Task: estimate the r2SCAN result for NaSc(SO4)2 [C2/m].
Answer: net magnetization 0.00 μB/atom

Q: What does r2SCAN give for Ca2AsBr [R-3m]?
A: The theoretical Kane energy EP of the lowest direct interband transition is 1.68 eV and the theoretical energy of the absorption threshold above the fundamental gap is 0.32 eV.

Q: What does r2SCAN, from the optical spectrum give for Ca2Mg3Zn [P63/mmc]?
A: The intraband plasma frequency is 4.06 eV.

Task: estimate the r2SCAN's bands with HSE06's correction to the gap (with spin-orbit coupling) result for NaHSe [R3m] (temperature: 300, carriers: holes, doping: 19).
Answer: theoretical electronic band gap Eg with SOC included 3.48 eV

Q: What does PBEsol give for PaRuPd2 [P4/mmm]?
A: The average volume per atom is 16.5 Å^3/atom.

Task: estimate the r2SCAN result for SmThN2Br [Cmcm] (remark: 4f moments left out).
Answer: net magnetization 0.00 μB/atom

Q: What does r2SCAN give for BeGa2O4 [#227]?
A: The me* is 0.35 m0.

Task: estimate the r2SCAN+rVV10, from the optical spectrum result for CsCl-type PdBe.
Answer: intraband plasma frequency 7.31 eV

Q: What does HSE06 give for beta-SrCN2 [#166]?
A: The average volume per atom is 17.2 Å^3/atom.
When SrCN2 (R-3m) is measured, the volume is 17.12 Å³/atom (293 K, diffraction).

Q: What does phonons alone in PBEsol, at 300 K give for KBe2P2 [#139]?
A: The electron MFP at 300 K is 6.6 nm.

Q: What does PBEsol give for CeRuC2 [#63]?
A: The PBEsol (∂P/∂T)_V at 300 K is 3.35 MPa/K.

Task: estimate the r2SCAN result for Li3CuCl4 [#221].
Answer: average volume per atom 16.7 Å^3/atom

Q: What does G0W0 from r2SCAN (with r2SCAN's spin-orbit coupling added) give for CsTl3(TeO3)2 [#4]?
A: The theoretical spin-orbit-corrected G0W0 minimum direct gap is 4.16 eV and the theoretical Eg,dir − Eg (G0W0+SOC) is 0.00 eV.

Task: estimate the PBEsol result for D022 TiAl3.
Answer: net magnetization 0.00 μB/atom

Task: estimate the r2SCAN+D4 result for AgBiTe2 [#43].
Answer: net magnetization 0.00 μB/atom

Task: estimate the r2SCAN result for kalsilite (KAlSiO4) [#173].
Answer: average volume per atom 14.4 Å^3/atom
In experiments on it, the volume is 14.35 Å³/atom (diffraction).

Q: What does r2SCAN+rVV10 give for NbNBr2 [#100]?
A: The theoretical E_gap is 0.49 eV.

Task: estimate the r2SCAN+rVV10 result for Tl2MnTcCl6 [#12].
Answer: average volume per atom 23.6 Å^3/atom

Task: estimate the r2SCAN+rVV10 result for Ni2SbTe2 [#194].
Answer: maximum plasma frequency over all directions 4.07 eV and mean plasma frequency ωp,∥ parallel to the layers 4.07 eV

Q: What does r2SCAN give for LaSnSbO6 [P312] (temperature: 300, carriers: electrons, doping: 19)?
A: The AMSET input high-frequency relative permittivity is 3.7, the AMSET input static dielectric constant ε0 is 13.6, the effective polar optical phonon energy ħω_po is 49 meV and the AMSET input longitudinal modulus is 218 GPa.

Task: estimate the r2SCAN result for Ga3Al [Cm].
Answer: net magnetization 0.00 μB/atom

Q: What does r2SCAN give for CaHo3Ni4B16 [I4mm]?
A: The electrical resistivity due to phonon scattering at 300 K in the direction of highest conductivity, calculated with r²SCAN is 35.52 μΩ·cm, the resistivity ratio of the least conductive to the most conductive direction at the r2SCAN level is 1.12, the ρph(77 K) from Ziman's formula with r2SCAN is 2.65 μΩ·cm, the phonon-limited (1/ρ)(dρ/dT) at T = 300 K is 0.499 % per K, the electron transport lifetime τtr at 300 K (Drude model, r2SCAN) is 28.0 fs and the plasma energy ħω_p (r2SCAN) is 2.14 eV.

Q: What does r2SCAN, of the electrons alone, at long wavelengths give for LuAsO4 [#63]?
A: The refractive index n is 1.780 and the Δn is 0.018.

Task: estimate the rev-vdW-DF2 result for TaSeS [R3m].
Answer: net magnetization 0.00 μB/atom